DFT results

r2SCAN run on Y₂Nb₃Si₄ (P4₁2₁2) finished: V/N = 18.0 Å3/atom
r2SCAN run on Ti₆Nb₂Pd (P-1) finished: V/N = 16.9 Å3/atom
r2SCAN+rVV10 run on Pb2AcInTe4 (I-4m2) finished: V/N = 35.8 Å3/atom
r2SCAN run on Ti3GaC (C2/m) finished: V/N = 14.2 Å3/atom
r2SCAN run on VFeRu₂ (P4/mmm) finished: V/N = 13.3 Å3/atom
r2SCAN+rVV10 run on TlHgNbBr₆ (P-31c) finished: V/N = 35.0 Å3/atom
r2SCAN+U run on KBeCrO₃ (P2₁/m) finished: V/N = 12.0 Å3/atom
r2SCAN run on ordered Sr₀.₅Ca₀.₅Sn (P4/mmm) finished: V/N = 29.9 Å3/atom
r2SCAN+U run on AcScNpO₆ (P-31c) finished: V/N = 15.7 Å3/atom
r2SCAN run on In₂Ga₉Sn (P4/mmm) finished: V/N = 20.3 Å3/atom
r2SCAN+rVV10 run on P11I3 (Cm) finished: V/N = 26.1 Å3/atom
r2SCAN run on RbOsSbO6 (Imma) finished: V/N = 14.7 Å3/atom
r2SCAN+U+rVV10 run on Rb₂CrCl₄F₂ (Fmmm) finished: V/N = 24.1 Å3/atom
r2SCAN run on Ca2(OH)2IBr (Cm) finished: V/N = 20.1 Å3/atom
r2SCAN run on BaNi₂Ga₂ (Fddd) finished: V/N = 20.2 Å3/atom
r2SCAN run on HfPdCuAl (F-43m) finished: V/N = 15.5 Å3/atom
r2SCAN run on Ba2AmTaO6 (C2/m) finished: V/N = 15.7 Å3/atom
r2SCAN run on Au7GeBi2 (P-4m2) finished: V/N = 21.0 Å3/atom
r2SCAN+rVV10 run on Sr3BrCl5 (C2/m) finished: V/N = 33.7 Å3/atom
r2SCAN run on KSmP₂S₇ (P2₁/c) finished: V/N = 24.8 Å3/atom; vs measured: volume 24.03 Å³/atom (diffraction)
r2SCAN+U run on epidote (Ca₂FeAl₂Si₃O₁₂(OH)) finished: V/N = 10.5 Å3/atom
r2SCAN run on Fe₄Ni (Fmmm) finished: V/N = 11.5 Å3/atom
r2SCAN run on KPa₂O₅F (P4/mmm) finished: V/N = 18.3 Å3/atom
r2SCAN+U run on Tl₂InPuBr₆ (P2₁/c) finished: V/N = 36.9 Å3/atom